Calculated properties

With LDA, we obtain for Ni5SiP (P4/mmm) an average volume per atom of 10.6 A^3/atom.

With HSE06+D3, we obtain for Ca2SCl2 (P-3m1) an average volume per atom of 26.2 A^3/atom.

Calculations on trigonal Ge3Si2Zr (P3m1, no. 156) with HISS+SOC yield an average volume per atom of 23.6 A^3/atom.

Calculations on orthorhombic Ag2CdGeS2Se2 (Fmm2, no. 42) with HSE06 yield an average volume per atom of 24.9 A^3/atom.

Calculations on orthorhombic AgAs4Ba4Li3 (Imm2, no. 44) with r2SCAN yield an average volume per atom of 27.4 A^3/atom.

Calculations on 4H-SiC (P63mc) (+3% biaxial strain in the (10-10) plane) with EDIP (force field) yield an average volume per atom of 10.8 A^3/atom. When unstrained SiC (R3m) is measured, the volume is 10.36 Å³/atom (diffraction).

With r2SCAN, we obtain for hexagonal MgTi5 (P-6m2, no. 187) (under 10 GPa pressure) an average volume per atom of 16.5 A^3/atom.

With r2SCAN, we obtain for TiSiO4 (I-4) (+3% biaxial strain in the (001) plane) an average volume per atom of 20.9 A^3/atom.

Calculations on trigonal Al4PSb3 (P3m1, no. 156) with LDA yield an average volume per atom of 26.1 A^3/atom.

With PBEsol, we obtain for tetragonal NOSrY (P4/mmm, no. 123) an average volume per atom of 15.5 A^3/atom.

With GFN1-xTB (tight binding), we obtain for wurtzite GaP (P6_3mc, no. 186) (biaxially strained by -1.5% in the (10-10) plane) an average volume per atom of 22.1 A^3/atom. Measurements on unstrained GaP (F-43m) find a volume of 20.24 Å³/atom (diffraction).

Calculations on monoclinic F (C2/m, no. 12) (under 1.5 GPa pressure) with optB86b-vdW yield an average volume per atom of 12.4 A^3/atom.